First-principles data

Calculations on Ga2Ti6C (P4/mmm, tetragonal) with r²SCAN-L yield a volume per atom of 15.1 Å^3/atom.

With GAM, we obtain for CaCdAsH (P63mc) (+1.5% uniaxial strain along [11-20]) a volume per atom of 22.0 Å^3/atom.

Experimentally, NaMgAs (P4/nmm) has a volume of 23.26 Å³/atom (diffraction). With r²SCAN, we obtain for NaMgAs (P-6m2) a volume per atom of 25.8 Å^3/atom.

Calculations on ZrTa3C4 (P-6m2, hexagonal) with rVV10 yield a volume per atom of 11.9 Å^3/atom.

With r²SCAN, we obtain for Ag2SiS3 (P2_1/c, monoclinic) a volume per atom of 21.5 Å^3/atom.

With AM05, we obtain for Cu2LuLaO4 (P-3m1, trigonal) a volume per atom of 16.3 Å^3/atom.

With EAM (force field), we obtain for AlAg4Ti (Cmmm, orthorhombic) a volume per atom of 17.7 Å^3/atom.

With r²SCAN, we obtain for SiSn (P63mc) (-1.5% biaxial strain in the (0001) plane) a volume per atom of 26.6 Å^3/atom.

With PET-OMat-S (machine-learned potential), we obtain for NaSbSe2 (R-3m) a volume per atom of 26.5 Å^3/atom.

With rigid-ion Morse (force field), we obtain for NiAs-type BaO (P63/mmc) (-1% biaxial strain in the (11-20) plane) a volume per atom of 20.7 Å^3/atom.

Calculations on Zr2C (P-3m1) with HSE06 yield a volume per atom of 17.3 Å^3/atom.

With SCAN+rVV10, we obtain for In3P2As (I-4m2) a volume per atom of 26.2 Å^3/atom.

Calculations on SnNa2As2 (P-3m1, trigonal) with TPSS yield a volume per atom of 24.9 Å^3/atom.

With r²SCAN, we obtain for MnCu5 (Cmmm) a volume per atom of 12.0 Å^3/atom.

With LDA, we obtain for Y2O2Te (I4/mmm, tetragonal) (uniaxial strain ε = +0.8% along [100]) a volume per atom of 18.2 Å^3/atom.

With LDA, we obtain for Pt3Re (I4/mmm, tetragonal) a volume per atom of 14.5 Å^3/atom.

With LC-ωPBE, we obtain for ordered Si0.5Ge0.5 (Imm2, orthorhombic) a volume per atom of 20.5 Å^3/atom.

Calculations on Ag2CuLu3O6 (C2/m, monoclinic) with HSE06 yield a volume per atom of 15.5 Å^3/atom.

Experiment gives unstrained SnAu (P63/mmc) a volume of 22.35 Å³/atom (diffraction). With HSE06, we obtain for δ-SnAu (P6_3/mmc, hexagonal) ((0001) in-plane biaxial strain of +2.4%) a volume per atom of 23.7 Å^3/atom.

Calculations on Ca2CuInS4 (I-42m) with vdW-DF yield a volume per atom of 27.9 Å^3/atom.

In the lab, unstrained Mo (Im-3m) shows a volume of 15.58 Å³/atom (diffraction). With PBEsol, we obtain for Mo (uniaxial strain ε = -1.5% along [001]) a volume per atom of 15.2 Å^3/atom.

Calculations on Al2PAs (P-4m2) (at 2 GPa) with GFN1-xTB (tight binding) yield a volume per atom of 20.9 Å^3/atom.

With HISS, we obtain for AlMnSi (I4mm, tetragonal) a volume per atom of 11.5 Å^3/atom.

Calculations on VGa (Cmcm) (+0.75% biaxial strain in the (001) plane) with r²SCAN+SOC yield a volume per atom of 14.0 Å^3/atom.